{"compound": "Ti4H5", "space_group": "R-3m", "method": "r²SCAN", "calculated density [g/cm3]": 4.09, "cohesive energy Ec [eV per atom]": 3.80, "density of states at the Fermi level [per eV per atom]": 0.534}
{"compound": "Ba2PdTeO6", "space_group": "Fm-3m", "method": "r²SCAN", "mean atomic volume [Å^3/atom]": 14.2}
{"compound": "Y2Hf4O11", "space_group": "C2", "method": "PBE", "mean atomic volume [Å^3/atom]": 12.3}
{"compound": "GdPd4Tl3", "space_group": "Im-3m", "method": "PBE", "magnetic moment [μ_B/atom]": 0.89}
{"compound": "ordered Cs0.5K0.5VCl3", "space_group": "P-6m2", "method": "r2SCAN+rVV10", "magnetic moment [μ_B/atom]": 0.00}
{"compound": "BaCaFe2O5", "space_group": "P4/mmm", "method": "r²SCAN", "ΔHf [eV per atom]": -2.40}
{"compound": "Na3Fe4O8", "space_group": "P1", "method": "HSE06", "Eg^HSE06 [eV]": 1.62}
{"compound": "AgBiTe2", "space_group": "R-3m", "method": "HISS", "band gap calculated with HISS [eV]": 0.45, "calculated smallest vertical gap relative to the band gap Eg, both from HISS [eV]": 1.11, "experimental value": "AgBiTe2 (rocksalt (B1), Fm-3m): band gap = 0.3 eV"}
{"compound": "La2NiAlO6", "space_group": "R32", "method": "r2SCAN+U", "mean atomic volume [Å^3/atom]": 11.2}
{"compound": "LaPtCu4", "space_group": "F-43m", "method": "r²SCAN", "magnetic moment [μ_B/atom]": 0.00}
{"compound": "ScIr3", "space_group": "P63/mmc", "method": "PBE", "bulk elastic modulus [GPa]": 238}
{"compound": "Ca2YGe2Si2", "space_group": "P-4m2", "method": "r²SCAN", "max. atomic moment [μB]": 0.05, "magnetisation μ0M [T]": 0.04, "Fermi-level spin polarization magnitude [%]": 4, "energy gain of the FM state over the most stable alternative spin configuration [meV per magnetic atom]": 3}
{"compound": "Y4PdGa12", "space_group": "Im-3m", "method": "r²SCAN", "mean atomic volume [Å^3/atom]": 18.6}
{"compound": "EuScO3", "space_group": "R-3", "method": "r²SCAN", "mean atomic volume [Å^3/atom]": 13.5, "experimental value": "EuScO3 (Pnma): volume = 12.59 Å³/atom (diffraction)"}
{"compound": "Rb2Co2O5", "space_group": "R-3m", "method": "r2SCAN+U", "energy gain of the FM state over the most stable alternative spin configuration [meV per magnetic atom]": -464.4}
{"compound": "body-centered cubic K", "method": "r2SCAN+rVV10", "mean atomic volume [Å^3/atom]": 74.6, "experimental value": "volume = 75.62 Å³/atom (diffraction)"}
{"compound": "La3Os2N6", "space_group": "I4/mmm", "method": "r²SCAN", "mean atomic volume [Å^3/atom]": 14.0}
{"compound": "MnTeO3", "space_group": "P63mc", "method": "r2SCAN+U", "magnetic moment [μ_B/atom]": 0.00}
{"compound": "LaPaO4", "space_group": "I41/amd", "method": "r²SCAN", "magnetic moment [μ_B/atom]": 0.00}
{"compound": "KGeCl3", "space_group": "R-3", "method": "HSE06", "calculated bandgap energy [eV]": 4.61}
{"compound": "NaCrTiO4", "space_group": "P21/m", "method": "r²SCAN", "calculated density [g/cm3]": 3.71, "cohesive energy Ec [eV per atom]": 5.67}
{"compound": "PaOF2", "space_group": "P63/mmc", "system": "ion: F, by: vacancy", "method": "the learned potential PET-OMat (on structures that it relaxed and DFT didn't)", "fluorine vacancy migration energy Em (machine-learning interatomic potential) [eV]": 0.08}
{"compound": "Na4NiO4", "space_group": "P42/nmc", "method": "r²SCAN", "ΔHf [eV per atom]": -1.26}
{"compound": "Tl3LuI6", "space_group": "C2", "method": "r²SCAN", "calculated density [g/cm3]": 5.43, "energy above the convex hull of competing phases [meV atom⁻¹]": 11, "cohesive energy Ec [eV per atom]": 2.88}
{"compound": "Fe3TiO6", "space_group": "R3", "method": "r2SCAN+rVV10", "calculated density [g/cm3]": 5.14, "energy above the convex hull of competing phases [meV atom⁻¹]": 27, "cohesive energy Ec [eV per atom]": 5.84, "density of states at the Fermi level [per eV per atom]": 0.15}
{"compound": "BiSnO2Br", "space_group": "P4/mmm", "method": "r2SCAN+rVV10", "magnetic moment [μ_B/atom]": 0.00}
{"compound": "Ta4WSi3", "space_group": "I4/mcm", "method": "r²SCAN", "calculated density [g/cm3]": 13.33, "cohesive energy Ec [eV per atom]": 7.29, "density of states at the Fermi level [per eV per atom]": 0.60}
{"compound": "Ca2NF", "space_group": "R-3m", "method": "AFQMC on cohesion (against r2SCAN)", "ΔE_coh (AFQMC − DFT) [eV per atom]": -0.22}
{"compound": "Ag2Te4IBr", "space_group": "C2", "method": "r2SCAN+rVV10", "calculated density [g/cm3]": 5.75, "energy above the convex hull of competing phases [meV atom⁻¹]": 45, "cohesive energy Ec [eV per atom]": 2.55}
{"compound": "Gd4Pt3Bi4", "space_group": "P-43m", "method": "r²SCAN", "magnetic moment [μ_B/atom]": 0.00}
{"compound": "AgNiF3", "space_group": "P-31m", "method": "r2SCAN+U", "magnetic moment [μ_B/atom]": 0.00}
{"compound": "MnAs2", "space_group": "I4/mcm", "method": "r²SCAN", "mean atomic volume [Å^3/atom]": 15.6}